Calculated properties

crystal, space group, case, functional, remark, result, measured
CsSbI4, Cmcm, -, r2SCAN meta-GGA, -, hole mass in the heaviest direction 19.385 mₑ; holes' distance to the next band at their edge 0.45 eV, -
orthorhombic BiSI (bismuth sulfoiodide), #59, -, r²SCAN+D4, -, formation energy -0.46 eV/atom, "BiSI (Pnma): formation enthalpy -121.7 kJ/mol (powder, 298 K, EMF of concentration cells)"
monoclinic Ba2ZnSi2O7, #15, -, r²SCAN+rVV10, -, volume 14.7 Å³/atom, "volume 14.81 Å³/atom (293 K, diffraction)"
YScGe2, Amm2, -, r2SCAN meta-GGA, -, "spin polarisation of the current, negative for the minority spin 0.0 %; lowest plasma frequency of any direction 2.07 eV; highest plasma frequency of any direction 5.58 eV; resistivity times mean free path 17.4 10⁻¹⁶ Ω m²; product of resistivity and mean free path along the best axis 8.0 10⁻¹⁶ Ω m²; resistivity times mean free path, along the worst axis 62.1 10⁻¹⁶ Ω m²", -
cubic ScRh3B, #221, -, r2SCAN meta-GGA, -, depth of absorption at 30.4 nm by TDDFT 11.1 nm; depth of absorption at 58.4 nm by TDDFT 6.3 nm; reflectance at 30.4 nm by TDDFT 2.2 %; reflectance at 58.4 nm by TDDFT 16.3 %, -
CuAu-ordered In0.5Ga0.5P, #115, -, r²SCAN+rVV10, -, magnetic moment 0.00 μB/atom, -
CsCl-type ScAu, -, -, "r²SCAN, from the Fermi surface", -, mean plasma frequency 5.90 eV, -
rhombohedral Na4HgP2, #166, -, r²SCAN+rVV10, -, magnetic moment 0.00 μB/atom, -
rhombohedral RbRh2TaO6, #148, -, r2SCAN meta-GGA, -, density 5.80 g/cm³; energy above competing phases 63 meV/atom; cohesive energy 5.48 eV/atom, -
hexagonal YPd2Ga3, #191, "wavelength: 633, thickness: 10", r2SCAN meta-GGA, -, least plasma energy over polarisations 5.68 eV; reflectance at 633 nm 49 %; plasmonic quality −ε1/ε2 at 633 nm 0.00; lightness L* 77; redness a* -4; yellowness b* 8, -
orthorhombic CrSeCl, #51, -, r²SCAN+rVV10, or more, electron mass in the heaviest direction 50 mₑ, -
trigonal PtTeSe, #156, -, "phonons alone in PBEsol, at 300 K", -, mean free path of electrons at 300 K 10.5 nm, -
pyrite-type CdSe2, Pa-3, -, r²SCAN+rVV10, without LO-TO splitting, highest zone-center phonon 272 cm-1, -
orthorhombic BaAu4Cd2, #58, -, r2SCAN meta-GGA, -, formation energy -0.49 eV/atom, -
tetragonal ScIrAl5, #123, -, r2SCAN meta-GGA, -, density 5.19 g/cm³; energy above competing phases 7 meV/atom; cohesive energy 4.85 eV/atom; states at Fermi level 0.27 per eV per atom, -
tetragonal Cr3GaN, #115, -, r2SCAN meta-GGA, -, magnetic moment 0.00 μB/atom, -